Simulation summary

In2Ga3P4As (space group Imm2) | PBEsol | volume per atom 22.6 Å³/atom
B4P2AsSb (space group P-4m2), uniaxial strain ε = -4.5% along [001] | PBE0 | calculated direct gap Eg,dir 1.971 eV
YCuSe2 (space group C2/m) | PBEsol (remark: doubtful) | average high-frequency dielectric constant 10.15 | directionally averaged long-wavelength refractive index 3.186
Cd3S2Se (space group C2/c) | PET-OMat-S (machine-learned potential) (remark: without LO-TO splitting) | highest phonon wavenumber at q = 0 (without LO–TO splitting) 246 1/cm
CaMgZn2Ga (space group I-4m2) | HSE06 (remark: without LO-TO splitting) | highest phonon wavenumber at q = 0 (without LO–TO splitting) 238 1/cm
BaAuSn3 (space group I4mm) | PET-OMat-S (machine-learned potential) | E_form -0.53 eV/atom
MnTiF6 (manganese hexafluorotitanate) (space group Fm-3m), uniaxial strain ε = -2% along [111] | DD-RSH-CAM | calculated energy band gap 8.36 eV
K2MgGeSe4 (space group I-42m) | LMBJ (remark: doubtful) | direction-averaged hole mass mh (harmonic mean) 1.559 m_0
SrZn2SnGe (space group I4mm), in the SrZn2GaGe lattice | HSE06 | calculated energy band gap 0.00 eV
AlB2-type WB2 (space group P6/mmm) | PBEsol | volume per atom 8.7 Å³/atom; vs measured: volume = 8.03 Å³/atom (diffraction)
BaCdIn3 (space group I-4m2), uniaxially strained by +2% along [100], zero transverse strain | PBEsol (remark: without LO-TO splitting) | highest phonon wavenumber at q = 0 (without LO–TO splitting) 156 1/cm
Pb3SnSe4 (space group R-3m) | PBEsol | calculated energy band gap 0.00 eV